DFT results

- Ni4Cu5 (I4/mmm): EAM (force field) isotropic shear modulus μ (Hill approximation) 70.91 GPa, modulus of elasticity (Hill average) 180.5 GPa, stiffness matrix element C11 246.3 GPa, stiffness matrix element C12 44.11 GPa, stiffness matrix element C13 105.4 GPa, stiffness matrix element C33 187.4 GPa
- zinc-blende mercury selenide (No. 216): LDA volume per atom 28.1 Å3/atom; vs measured: volume 28.15 Å³/atom (diffraction)